Simulation summary

Compound, Space group, Case, observed, Functional, Remark, Result
NbW3S7Se, Pm, +1% biaxial strain in the (001) plane, -, PBE+D3(BJ), -, atomic volume 18.2 Å^3/atom
EuGdBr5, C2/c, -, -, PBE+U, -, enthalpy of formation -2.28 eV atom⁻¹
matlockite (PbFCl), P4/nmm, -1.5% biaxial strain in the (001) plane, -, RPBE, -, effective mass of electrons 0.48 m_0
In2Ga2N3F3, R3, -, -, r2SCAN, doubtful, hole effective mass (harmonic mean over directions) 0.439 m_0
tetragonal niobium, I4/mmm, -, Nb (Im-3m): volume = 17.98 Å³/atom (diffraction), PBE, -, atomic volume 18.4 Å^3/atom
rock-salt CsCl, Fm-3m, -1% biaxial strain in the (001) plane, "unstrained CsCl (halite type, Fm-3m): density = 3.23 g/cm³ (high-temperature phase)", PBEsol, -, crystallographic density D_x 3.462 g cm⁻³; average nearest-neighbour interatomic distance 3.416 angstrom; minimum first-shell distance around Cs 3.416 angstrom; longest Cs bond length in the first coordination shell 3.460 angstrom; out-of-plane strain ε_⊥ for the (001) orientation 0.297 %
tin selenide, -, "nanosheet, under an in-plane biaxial strain of +1%", -, PBEsol, -, average nearest-neighbour interatomic distance 2.679 angstrom; geometric thickness (center to center of the outermost atoms) 2.690 angstrom; minimum first-shell distance around Sn 2.679 angstrom
B2 ruthenium aluminide, -, -, volume = 13.39 Å³/atom (diffraction), MS2, -, atomic volume 13.3 Å^3/atom
tetragonal BST50, P4/mmm, keeping the BaSrZr2O6 lattice, "Ba0.5Sr0.5TiO3 (alloy, Pm-3m): optical gap = 3.96 eV (film)", LAK, -, calculated band gap 1.87 eV
In2Ga4Se3S3, -, "sheet, +6% uniaxial strain along a shortest lattice vector", -, HSE06@PBE, doubtful, electron affinity (EA) 4.11 eV
orthorhombic CsRbPdBr5Cl, Imm2, -, -, r2SCAN, -, calculated band gap 0.76 eV
orthorhombic Lu2Mn2O5, Pbam, -, -, PBE+U, -, magnetization M 0.00 μB per atom
orthorhombic Eu2CdSi3, Fddd, -, -, PBE+U, -, enthalpy of formation -0.41 eV atom⁻¹
monoclinic Ga6PNAs3Sb, Cm, -, -, PBE, -, a 17.13 angstrom; lattice parameter b 3.955 angstrom; unit-cell edge length c 7.937 angstrom; crystallographic density D_x 5.141 g cm⁻³; average nearest-neighbour interatomic distance 2.326 angstrom; conventional unit-cell parameter β 103.3 degrees
marcasite-type FeSe2, Pnnm, -, -, r2SCAN, -, hole effective mass (harmonic mean over directions) 0.666 m_0
L12 Ni3Pt, Pm-3m, -, -, PBE, -, bulk modulus B_0 204 GPa
orthorhombic boron nitride, Fmm2, "+1.5% biaxial strain parallel to (010), zero out-of-plane strain", -, LDA, -, lowest q = 0 optical phonon frequency ν_opt (minus sign if imaginary) 761.3 cm^-1
trigonal ordered ZnS0.625Se0.375, P3m1, -, -, vdW-DF-cx, -, calculated min. direct gap 1.795 eV
hexagonal iron telluride, P63/mmc, [0001] axis strained uniaxially by -0.5%, "unstrained FeTe (NiAs type, P63/mmc): a = 3.8, c = 5.651 Å (298 K); unstrained FeTe (tetragonal, P4/nmm): density = 6.8 g/cm³ (298 K)", PBEsol, -, a 4.016 angstrom; unit-cell edge length c 4.951 angstrom; crystallographic density D_x 8.809 g cm⁻³; average nearest-neighbour interatomic distance 2.552 angstrom; minimum first-shell distance around Te 2.628 angstrom; longest Te bond length in the first coordination shell 2.628 angstrom
tetragonal YInN2, P4/mmm, -, -, PBEsol, -, enthalpy of formation -0.84 eV atom⁻¹
LuNbC2, R-3m, -, -, PBE, doubtful: it includes the strain energy of another functional's geometry, enthalpy of formation -0.59 eV atom⁻¹
orthorhombic CdZnGeO4, Pmma, -, -, MACE-MPA-0+D3(BJ) (machine-learned potential), -, enthalpy of formation -1.55 eV atom⁻¹
trigonal Ti2CrN3, P-3m1, -, -, MACE-MPA-0 (machine-learned potential), -, lowest q = 0 optical phonon frequency ν_opt (minus sign if imaginary) 152.1 cm^-1
GeSb2Te4, -, "sheet, +1% biaxial strain in its plane", -, WC, doubtful, electron affinity (EA) 4.53 eV
cubic Mn3Ga, Fm-3m, [110] axis strained uniaxially by +4.5%, "Mn3Ga (cubic D0_3, Fm-3m): saturation moment per atom = 0.133 μB (film, 300 K, on V-buffered MgO, possible atomic disorder)", LDA, -, magnetization M 0.02 μB per atom
hexagonal MnPtGa, P63/mmc, -, volume = 15.08 Å³/atom (diffraction), SevenNet-0 (machine-learned potential), -, atomic volume 15.1 Å^3/atom
half-Heusler ScNiSb, -, -, -, PBEsol, -, atomic volume 18.3 Å^3/atom
MoSTe, -, "nanosheet, +2% uniaxial strain along the shortest lattice vector, other dimensions fixed", -, PBEsol+D3(BJ), doubtful, electron affinity (EA) 4.78 eV
beta′-AgZn, Pm-3m, +1% uniaxial strain along [111], unstrained AgZn (Pm-3m): volume = 15.72 Å³/atom (diffraction), PBEsol, -, atomic volume 15.2 Å^3/atom
tetragonal W2MnFe, P4/mmm, -, -, PBE, -, magnetization M 0.56 μB per atom
InN, F-43m, -, InN (P63mc): Vickers hardness = 11.2 GPa, PBEsol, -, "polycrystalline shear modulus in the Voigt-Reuss-Hill approximation 53.05 GPa; E_Hill 141.0 GPa; relative energy vs. the wurtzite polymorph 10.71 meV atom⁻¹; Poisson's ratio from the Hill-averaged bulk and shear moduli 0.329; hardness (Vickers, empirical estimate) 8.011 GPa; v_L (polycrystal) 5.481 km/s"
orthorhombic HfSnS4, Cmmm, +2% biaxial strain parallel to (001), -, PBE, -, a 8.730 angstrom; lattice parameter b 8.886 angstrom; unit-cell edge length c 3.712 angstrom; crystallographic density D_x 4.907 g cm⁻³; average nearest-neighbour interatomic distance 2.521 angstrom; minimum first-shell distance around Hf 2.510 angstrom